crystal & symmetry & system & theory & remark & result & measured \\
\hline
M'-LuTaO$_{4}$ & No. 13 & - & DFT-PBEsol & - & V/N 11.8 Å³/atom & volume 11.92 Å³/atom (diffraction) \\
VW$_{2}$ & No. 69 & (001) face, 13.0 Å thick & PET-OMAD-S (machine-learned potential) & - & γ$_{surf}$ 3.27 J/m² & - \\
TaPtS$_{2}$Se$_{2}$ & No. 164 & neutral O interstitial defect, 24-atom supercell, referenced to the pure elements & MACE-MPA-0 (machine-learned potential) & doubtful: it includes the strain energy of another functional's geometry & ΔE$_{f}$ 0.37 eV & - \\
3C-SiC & - & (110) face, film thickness: 9.2 Å, termination: H & r2SCAN+D3(BJ) & - & electron affinity χ 2.89 eV & - \\
InGaZnO4 & R3m & (11-20) surface, 8.2 Å film & r2SCAN+D3(BJ) & - & γ$_{surf}$ 1.43 J/m² & - \\
ZnS & No. 119 & (001) biaxial strain, ε$_{∥}$ = -1.2% & PBE0@PBE & - & calculated largest spacing between adjacent energy levels near the Fermi level 3.893 eV; calculated HOMO-LUMO gap 3.893 eV & unstrained ZnS (β, F-43m): band gap 3.6 eV (0 K) \\
AlInSb$_{2}$ & No. 123 & - & PET-OMat-S (machine-learned potential) & - & V/N 26.5 Å³/atom & - \\
InGaSe$_{2}$ & No. 160 & two-dimensional structure, 2 ML & PBE+D3(BJ) & - & cleaving energy 0.32 J/m² & - \\